crystal, space group, case, measured, functional, volume per atom [Å³ per atom]
dimanganese antimonide (Mn₂Sb), "P4/nmm, #129", spin-paired calculation, Mn2Sb (P4/nmm): volume 18.17 Å³/atom (diffraction), PBEsol, 14.5
cubic perovskite CaMoO3, Pm-3m, -, CaMoO3 (Pnma): volume 11.84 Å³/atom (diffraction), PBEsol, 12.0
WMoS₂Se₂, "P3m1, #156", under biaxial strain of -3% in the (0001) plane, -, LDA, 17.3
Te₃MoO₁₂, "P4/mmm, #123", -, -, PBEsol, 13.5
GeSc₂Se₂Te₂, "I4̄m2, #119", under biaxial strain of +1.6% in the (001) plane, -, PBEsol, 26.2
TaSbO₅, "Pm, #6", -, -, vdW-DF-C09, 14.1
LiCuCl₂, "R3̄m, #166", at 9 gigapascals, -, PBE, 14.7
RbSr₃AsSe₂, "P4/mmm, #123", -, -, PET-OMat-S (machine-learned potential), 37.7
Si₃CO₈, "C2, #5", -, -, MACE-MPA-0 (machine-learned potential), 12.3
ZrSi3O8, Cmmm, -, -, PET-OMAD-S (machine-learned potential), 9.0
PdTe2, P-3m1, -, "volume 23.90 Å³/atom (113 K, diffraction)", PBE, 25.7
Ge2BiSb3Se8, Cm, -, -, rev-vdW-DF2, 26.3